DFT results

BaHfN2 (P4/nmm)
functional: HSE06 hybrid DFT
calculated Eg: 2.24 eV
experiment: band gap 2.17 eV (polycrystal, optical absorption edge)

Pb16Tm7ScSb8O48 (C2)
functional: r²SCANh
remark: 4f levels left out
calculated Eg: 3.97 eV

CdSbO3 (R3)
functional: a fit to the RPA's screening (on r²SCAN's bands)
inverse screening length μ: 1.39 Å⁻¹

Li4CoH5 (I4/m)
functional: r2SCAN meta-GGA
mean atomic volume: 7.4 Å3/atom

Hf6N5 (C2/m), (10-1) slab
functional: BEEF-vdW, on RPBE's structures
BEEF-vdW hydrogen adsorption energy E_ads: -0.32 eV

K2P3 (Fddd)
functional: r2SCAN meta-GGA
bulk modulus B: 19 GPa

yttrium aluminum garnet (Y3Al5O12), (100) slab
functional: r2SCAN meta-GGA
surface formation energy: 1.78 J/m2

CaGa2S4 (calcium gallium sulfide) (Cccm)
functional: DD-RSH-CAM with spin-orbit coupling
offset of the lowest direct gap above the band gap calculated with DD-RSH-CAM: 0.24 eV

MgHgZn2Se4 (I-42m)
functional: r²SCANh
formation energy per atom: -0.89 eV per atom

TiCoGa5 (P4/mmm)
functional: r²SCAN+rVV10
formation energy per atom: -0.34 eV per atom

ErAlO3 (Pnma)
functional: r2SCAN meta-GGA
mean atomic volume: 10.0 Å3/atom

Ag2MgGeO4 (I-4), neutral Ge vacancy, Ge-rich
functional: r2SCAN meta-GGA
ΔEf: 9.41 eV

AcOCl (actinium oxychloride) (P4/nmm)
functional: r²SCAN+rVV10
crystal density: 7.26 g cm⁻³
formation energy ΔEcp relative to the most competing phases: -244 meV/atom
cohesive energy (E_coh): 6.26 eV per atom
experiment: density 7.23 g/cm³ (298 K)

Y2TiN3 (P-3m1)
functional: r2SCAN meta-GGA
elastic shear modulus: 140 GPa
elastic modulus (E): 340 GPa

Zr4O (R-3)
functional: r2SCAN meta-GGA
magnetic moment: 0.00 μ_B/atom

orthorhombic Ba2SiO4 (Pnma)
functional: r2SCAN meta-GGA
crystal density: 5.44 g cm⁻³
formation energy ΔEcp relative to the most competing phases: -76 meV/atom
cohesive energy (E_coh): 6.14 eV per atom
experiment: density 5.48 g/cm³ (Eu2+-activated phosphor)

Hf2TiN (Immm), hydrogen in an interstitial position
functional: r2SCAN meta-GGA
binding energy of a single interstitial H atom: 0.56 eV
partial atomic volume of a single added H atom: 0.1 Å^3
difference in total cell magnetic moment (with minus without one interstitial H atom): 0.00 Bohr magnetons

MnCo2Al8 (Cmmm), ISPIN = 1
functional: r2SCAN meta-GGA
mean atomic volume: 16.0 Å3/atom

Bi16FeSn15O56 (P-1)
functional: r2SCAN meta-GGA
formation energy per atom: -1.60 eV per atom

Ti4VGe3 (I4/mcm)
functional: r2SCAN meta-GGA
mean atomic volume: 15.4 Å3/atom

CaTi(BO3)2 (R-3)
functional: HSE06 hybrid DFT
mean atomic volume: 10.5 Å3/atom

In4GeS4 (Pa-3), V on Ge's site
functional: the study of a defect (r²SCAN, against HSE06's band edges)
defect formation energy at mid-gap under the most favorable growth conditions: 2.98 eV

Ca2Rh3Si (R-3m)
functional: r2SCAN meta-GGA
crystal density: 6.76 g cm⁻³
formation energy ΔEcp relative to the most competing phases: -13 meV/atom
cohesive energy (E_coh): 4.93 eV per atom
DOS(EF): 0.43 per eV per atom

Ca3Al8MoO16 (P1)
functional: r2SCAN meta-GGA
crystal density: 3.93 g cm⁻³
formation energy ΔEcp relative to the most competing phases: 104 meV/atom
cohesive energy (E_coh): 6.17 eV per atom